According to PBEsol+U, KLiZn3O4 [Cm, #8] has a computed band gap of 2.2 eV.
In experiments on BN (F-43m), the volume is 5.91 Å³/atom (diffraction). At the vdW-DF3-opt2 level, BN [Fmm2, #42] shows a volume of 9 Å³/atom.
According to PET-OMAD-S (machine-learned potential), In6P5As [Pmm2, #25] has a volume of 26 Å³/atom.
At the AM05 level, Ti4V [I4/m, #87] (remark: doubtful: it includes the strain energy of another functional's geometry) shows a formation energy of 0.1 eV/atom.
At the PET-OMAD-S (machine-learned potential) level, Ca4GeS5 [I4, #79] (remark: without LO-TO splitting) shows a highest zone-center phonon frequency of 251 cm-1.
At the PET-OMat-S (machine-learned potential) level, NbWIr6 [P-6m2, #187] shows a formation energy of -0.5 eV/atom.
At the DD-RSH-CAM level, InAl3P3As [Amm2, #38] (at 2 GPa) shows a computed band gap of 1.6 eV.
In the lab, AlSb (sphalerite, F-43m) shows a band gap of 1.6 eV (298 K). At the HSEsol level, AlSb [P6_3/mmc, #194] shows a computed band gap of 0.0 eV.
At the WC level, ZnHfSb [P4/nmm, #129] shows a density of states within about 0.2 eV of the Fermi level of 0.388 states/eV per atom.
At the DFT (r2SCAN) level, AgAlCl3Br [P1, #1] (on the lattice of AgGaCl3Br) (remark: without LO-TO splitting) shows a highest zone-center phonon frequency of 482 cm-1.
According to DFT (r2SCAN), Mg2Ru2O8ClF [Cm, #8] has a density of 3.142 g/cm³, a mean distance to the nearest neighbour of 1.808 Å, a lattice constant b of 6.940 Å, a lattice constant c of 8.499 Å, a mean distance from F to its 2 nearest neighbours of 1.904 Å and a mean distance from Cl to its 2 nearest neighbours of 2.422 Å.
According to r²SCAN+rVV10, Pb2SnBr6 [R-3m, #166] has a formation energy of -1.1 eV/atom.
At the PET-OMAD-S (machine-learned potential) level, CaAgBi [F-43m, #216] shows a formation energy of -0.6 eV/atom.
At the DFT (PBEsol) level, LaGa2Cu3O6 [C2/m, #12] (remark: doubtful: it relaxed to a cell whose proportions differ from the given one's by over 8%) shows a hole mass (harmonic mean over directions) of 2.223 m_e, a shear modulus (Hill average) of 44.22 GPa, a Young's modulus (Hill average) of 119.7 GPa, a highest zone-centre vibration of the computed cell of 706.4 cm⁻¹, an energy of mixing from LaCuO2 and GaCuO2 in the R-3m structure of 86.73 meV/atom and a Poisson's ratio (Hill average) of 0.354.
At the PET-OMat-S (machine-learned potential) level, In2S [Cmcm] (-4.5% biaxial strain in the (001) plane, other dimensions held) shows an energy relative to the unstrained cell of 31.07 meV/atom and a mean in-plane stress, positive in tension of -5.067 GPa.
According to DFT (PBEsol), Nb4Mo [I4/m] (-0.5% biaxial strain in the (001) plane) has a lowest optical phonon at the zone centre (negative if imaginary) of 166.8 cm⁻¹.
According to DFT (LDA), chalcopyrite GaAlN2 has a volume of 11 Å³/atom.
According to r²SCAN+rVV10, TiRu2RhAl2 [Cmmm] has a formation energy of -0.9 eV/atom.
At the SevenNet-0 (machine-learned potential) level, CuCd2GaTe4 [I-42m, #121] shows a lowest optical phonon at the zone centre (negative if imaginary) of 40.17 cm⁻¹.
According to ωB97X, Te4As3PI4 [P3m1, #156] has a computed band gap of 4.8 eV.
At the DFT (r2SCAN) level, Cs2K2Mg4SbAs3 [I4mm, #107] shows a formation energy of -0.8 eV/atom.
At the hybrid DFT (HSE06) level, K2SiAs2 [Ibam, #72] shows a formation energy of -0.5 eV/atom.
At the optPBE-vdW level, TiZnGa [P-6m2] shows a resistivity times mean free path, ρλ (in the basal plane) of 44.92 10⁻¹⁶ Ω m² and a resistivity times mean free path, ρλ (along c) of 9.285 10⁻¹⁶ Ω m².
At the DFT (r2SCAN) level, TaTi2AlB [P4/mmm, #123] shows a density of 6.702 g/cm³, a mean distance to the nearest neighbour of 2.304 Å, a lattice constant a of 4.235 Å, a lattice constant c of 4.345 Å and a mean distance from the Ta site to its 2 nearest neighbours of 2.172 Å.
According to DFT (LDA), In2SbAs [P-4m2, #115] has a volume of 30 Å³/atom.
At the hybrid DFT (HSE06) level, Ga4In2N2SbAs3 [P1, #1] shows an energy of mixing from Ga2InNSb2 and Ga2InNAs2 in the Imm2 structure of 14.33 meV/atom.
At the DFT (r2SCAN) level, CsLi2BiBr6 [R-3, #148] shows a volume of 37 Å³/atom.
At the DFT (PBEsol) level, YCuMo2O8 [P-1, #2] shows a bulk modulus of 86 GPa.
According to optB88-vdW, Y2CoNiIn4 [Amm2, #38] (remark: doubtful: it includes the strain energy of another functional's geometry) has a formation energy of -0.4 eV/atom.
According to HSE06+D3(BJ), MgHg2Cl6 [C2/m, #12] has a computed smallest direct gap of 3.685 eV.
According to r²SCAN+rVV10, Sc2Zr3N4 [P-3m1, #164] has a volume of 13 Å³/atom.
At the PET-MAD-S 1.6 (machine-learned potential) level, CaCu2Si [P6_3/mmc, #194] shows a bulk modulus of 72 GPa.